[PET-OMat-S (machine-learned potential)] AlInGa2N2As2 (Pm) (remark: without LO-TO splitting): highest-frequency Γ mode without LO–TO splitting = 557 1/cm
[DFT-HSE06] ordered Ta₀.₅Nb₀.₅Ge₀.₅Si₁.₅ (No. 99): density of states within about 0.4 eV of the Fermi energy = 0.235 states/eV per atom
[DFT-r2SCAN] ordered Mg₀.₅Zn₀.₅Se₀.₇₅Te₀.₂₅ (No. 8) (remark: doubtful): directionally averaged hole effective mass (harmonic mean) = 0.467 mₑ
[DFT (LDA)] YNa₂SbS₄ (No. 10) (remark: doubtful): me* = 0.28 mₑ
[DFT (LDA)] tetradymite-type Bi₂Te₂Se, ε_[11̄00] = +3%, uniaxial: strain-induced change in total energy = 4.983 meV/atom, stress along the uniaxial loading direction (positive for tension) = 1.728 GPa
[HSE12s] AuZn (P-6m2): density of states within about 0.2 eV of the Fermi energy = 0.336 states/eV per atom
[DFT-r2SCAN] AlAgMg₂Se₄ (No. 121), (001) plane strained biaxially by +2.4%: strain-induced change in total energy = 4.196 meV/atom, direction-averaged in-plane stress σip (positive for tension) = 1.072 GPa
[TASK] ordered KBaAs₀.₅P₀.₅ (No. 115) (remark: doubtful): directionally averaged hole effective mass (harmonic mean) = 1.549 mₑ
[DFT (LDA)] barium triselenide (BaSe₃) (No. 12): ΔHf = -1.1 eV atom⁻¹
[DFT-PBEsol] Ac2Lu2Te5S (Cm), -2.4% biaxial strain in the (010) plane, other dimensions held: calculated E_gap = 0.0 eV
[DFT-HSE06] ordered Sc₂Sn₀.₅Si₀.₅O₂ (No. 65): calculated E_gap = 0.0 eV
[DFT (LDA)] HfZrPtS6 (P3m1): mean atomic volume = 20 Å³/atom
[DFT-r2SCAN] W₂GeP (No. 35): mean atomic volume = 15 Å³/atom
[PET-OMat-S (machine-learned potential)] Al₄ZnSb₄S (No. 160), +1.12% shear deformation between [0001] and [11̄00]: softest optical mode frequency at q = 0 (negative if unstable) = 36.01 1/cm
[DFT-PBEsol] Pt8AgAu (P2/m): ΔHf = 0.0 eV atom⁻¹
[DD-r2SCANH] ordered LiCl₀.₅Br₀.₅ (No. 115), at a pressure of 0.5 GPa: calculated E_gap = 8.5 eV
[DFT-r2SCAN] ordered CaHg₀.₅Zn₀.₅Te₂ (No. 160) (remark: without LO-TO splitting): highest-frequency Γ mode without LO–TO splitting = 231 1/cm
[r2SCAN+D4] lanthanum mononitride (LaN) (No. 217): mean atomic volume = 28 Å³/atom [measured: LaN (Fm-3m): volume = 18.62 Å³/atom (diffraction)]
[DFT-r2SCAN] copper thiogallate (CuGaS₂) (No. 166): directionally averaged hole effective mass (harmonic mean) = 0.635 mₑ [measured: CuGaS2 (chalcopyrite, I-42d): hole mass = 0.69 m_e]
[DFT-PBEsol] Pt₃NiSi₈ (No. 221): ΔHf = -0.5 eV atom⁻¹
[BEEF-vdW] WSrF₆ (No. 149): bulk modulus K = 29 GPa
[DFT-r2SCAN] AuAg₃S₂ (No. 166): ΔHf = -0.1 eV atom⁻¹
[GFN1-xTB (tight binding)] Ge3Si (P-3m1): mean atomic volume = 24 Å³/atom
[PBEsol+DMFT] Ag₄CoFePd₆ (No. 139) (remark: not the ground state): maximum dynamically screened moment of a d shell in the paramagnetic state = 2.996 μ_B, largest instantaneous d-shell magnetic moment = 3.103 μ_B